orthorhombic Pt3 Sb2 Zn3 (Pmm2, no. 25) by PET-OMat-S (machine-learned potential) -> volume 18 Å³ per atom
monoclinic C1 Si1 (Cm, no. 8), +0.8% uniaxial strain along [010] by Tersoff (force field) (remark: doubtful: it relaxed to a cell whose proportions differ from the given one's by over 8%) -> volume 11 Å³ per atom; vs experiment: unstrained C1 Si1 (R3m): volume = 10.34 Å³/atom (diffraction)
cubic Ga1 Pt1 Sc2 (Fm-3m, no. 225) by PET-OMAD-S (machine-learned potential) -> volume 18 Å³ per atom
orthorhombic Bi1 O6 Pb2 Ta1 (Amm2, no. 38) by DFT (PBEsol) -> volume 17 Å³ per atom
orthorhombic Mo1 Se8 W3 (Imm2, no. 44), +0.5% biaxial strain in the (001) plane by CHGNet 0.3.0+D3(BJ) (machine-learned potential) -> volume 20 Å³ per atom
cubic Cl6 Na3 Y1 (Fm-3m, no. 225) by PET-OMat-S (machine-learned potential) -> volume 30 Å³ per atom; vs experiment: Cl6 Na3 Y1 (P21/c): volume = 25.23 Å³/atom (293 K, diffraction)
fcc Sr by r2SCAN+D4 -> volume 56 Å³ per atom; vs experiment: volume = 56.32 Å³/atom (diffraction)
BC8 Ge by DFT (PBE) -> volume 23 Å³ per atom; vs experiment: Ge (Fd-3m): volume = 22.64 Å³/atom (298 K, diffraction)
orthorhombic In1 Pd2 Sb1 (Pmma, no. 51), -1% biaxial strain in the (010) plane by CHGNet 0.3.0 (machine-learned potential) -> volume 21 Å³ per atom
trigonal Co2 Fe3 Ni1 (P-3m1, no. 164) by rSCAN -> volume 11 Å³ per atom
antifluorite Mg2Pb, at 4 GPa by DFT (PBEsol) -> volume 24 Å³ per atom; vs experiment: Mg2Pb (Fm-3m) at ambient pressure: volume = 26.62 Å³/atom (diffraction)
rhombohedral Hg1 O2 Sb1 (R-3m, no. 166) by DFT (PBE) (remark: doubtful) -> volume 23 Å³ per atom